Simulation summary

AuCu2PS4 [I-42m, No. 121] by PBEsol -> bulk modulus B 91 GPa
Mg3HgS2Te2 [P3m1, No. 156] by r2SCAN -> harmonic average of the effective mass of holes over crystal directions 0.298 mₑ
CdSn2O5 [Cmcm, No. 63] by SevenNet-l3i5 (machine-learned potential) -> bulk modulus B 130 GPa
BeS [P-3m1, No. 164] by PBEsol+D3(BJ) -> volume per atom 14.6 Å³ per atom
GeO2 [I41/amd, No. 141] by r2SCAN -> calculated band-gap energy 3.29 eV [observed: GeO2 (rutile, P42/mnm): band gap = 4.68 eV (10 K, optical absorption)]
SrAu2ZnAl2 [C2/m] by r2SCAN -> length of lattice vector a 7.616 Å, unit-cell edge length b 4.374 Å, c 7.479 Å, mass per unit volume 8.010 g/cm^3, ⟨d_NN⟩ 2.732 Å, mean interatomic distance between zinc and its 12 nearest neighbouring atoms 2.877 Å
SrIrCuZn [R3m, No. 160] by PET-OMAD-S (machine-learned potential) -> elastic stiffness constant C44 14.36 GPa, VRH Poisson's ratio 0.313, longitudinal sound speed in the polycrystalline material 3.643 km/s, shear sound speed (polycrystalline) 1.901 km/s, Debye temperature Θ_D from the average sound velocity 230.7 K
Ag2LiInBr2Cl4 [P1, No. 1] by PBEsol -> static dielectric constant 9.1